| compound | symmetry | method | cell length a [Å] | observed |
|---|---|---|---|---|
| cubic ReSTe | No. 216 | DFT (PBE) | 10.18 | a = 10.057 Å (diffraction) |